Computed values

r2SCAN+rVV10 gives CaCuBi (space group P63/mmc) an elastic shear modulus of 34 GPa and an elastic modulus of 84 GPa.
r²SCAN predicts that CaY2ThC5 (space group P2/m) has an elastic shear modulus of 49 GPa and an elastic modulus of 125 GPa.
r2SCAN+rVV10 predicts that Mg2CoGa (space group P63/mmc) has an elastic shear modulus of 42 GPa and an elastic modulus of 104 GPa.
r2SCAN+rVV10 predicts that Cs2SrF4 (space group Cmce) has an elastic shear modulus of 12 GPa and an elastic modulus of 33 GPa.
r²SCAN gives rammelsbergite (NiAs2) an elastic shear modulus of 66 GPa and an elastic modulus of 169 GPa.
r²SCAN gives Mo3Ge2N2 (space group P-6m2) an elastic shear modulus of 108 GPa and an elastic modulus of 280 GPa.
r2SCAN+rVV10 gives MnTe (space group F-43m) an elastic shear modulus of 12 GPa and an elastic modulus of 32 GPa. In the lab, MnTe (F-43m) shows a Young's modulus of 34 GPa (film, nanoindentation on the).
r²SCAN gives LiThCu4 (space group F-43m) an elastic shear modulus of 39 GPa and an elastic modulus of 103 GPa.